Simulation summary

[HSE06+D3] CdCl2 in R-3m (remark: the highest of several in any direction): ωLO(q → 0) = 239 1/cm
[DFT-HSE06] V2CaO6 in C2/m (remark: it relaxed far from the starting structure): calculated minimum vertical gap between the valence and conduction bands = 4.66 eV
[LAK] SnAg2BaS4 in I222: average volume per atom = 26.7 Å³ per atom; vs expt.: volume 24.78 Å³/atom (diffraction)
[vdW-DF-cx] hexagonal Laves phase Al2Zr: enthalpy of formation = -0.55 eV per atom; vs expt.: formation enthalpy -168.9 kJ/mol, or -0.5835 eV/atom (C14 Laves, MgZn2 type (hP12), 298 K, solution calorimetry in liquid Al)
[optB88-vdW] SbTeI in C2/m: average volume per atom = 36.4 Å³ per atom; vs expt.: volume 34.63 Å³/atom (diffraction)
[BEEF-vdW] bowieite (Rh2S3): enthalpy of formation = -0.45 eV per atom; vs expt.: formation enthalpy -260 kJ/mol (298 K, thermochemical tables)
[MS2] MAX-phase V2GeC: elastic modulus C33 = 306 GPa, elastic modulus C44 = 174 GPa, elastic modulus C66 = 89.7 GPa
[MS2] gillespite I (FeBaSi4O10): Fe spin moment = 3.33 μ_B
[MS2] SiP2O7 in Pa-3: enthalpy of formation = -2.32 eV per atom
[DFT-PBEsol] Zn3P2S8 in P-4n2: enthalpy of formation = -0.48 eV per atom
[r2SCAN+D3] YInO3 in P63cm: electronic dielectric constant = 4.05
[r2SCAN with independent particles and HSE06's gap, where absorption reaches 1 per μm] marcasite-type RuAs2 in Pnnm, on the r2SCAN structure (remark: by direct transitions alone, 0.61 eV above the indirect gap): calculated optical gap E_opt = 1.56 eV; vs expt.: band gap 0.69 eV (powder, temperature-dependent resistivity)
[r2SCAN+D4] Cr5TlSe8 in C2/m: magnetic moment = 1.07 μ_B/atom
[B3LYP] Sr2(VO)3(SeO3)5 in Pnma: calculated minimum vertical gap between the valence and conduction bands = 4.18 eV
[B3LYP] rutile SnO2 in P42/mnm: compression modulus = 193 GPa; vs expt.: bulk modulus 200 GPa (cassiterite, isothermal)
[revTPSS] hcp Tc in P63/mmc: P-wave velocity = 6.75 km/s, speed of sound (shear) = 3.60 km/s, Debye characteristic temperature = 495 K; vs expt.: longitudinal speed of sound 6220 m/s (hcp, polycrystal, 298 K), transverse speed of sound 3270 m/s (hcp, polycrystal, 298 K), Debye temperature 411 K (A3)